Computed values

| Compound | Symmetry | System | Theory | Calculated minimum direct band gap [eV] | measured |
|---|---|---|---|---|---|
| γ-nitrogen (N) | - | - | vdW-DF3-opt1 | 6.806 | N2 (Pa-3): optical gap = 8.5 eV (film, 6 K, VUV absorption) |
| B2Br3I3 | Pm, #6 | 4 GPa | HSE06+D3 | 3.539 | - |
| Rh2O3(II)-type gallia | - | - | optB88-vdW | 2.636 | Ga2O3 (β, C2/m): smallest direct gap = 4.9 eV (ARPES) |
| GaAlPAs | Pmm2, #25 | - | GW (G0W0 from HSE06) | 2.422 | - |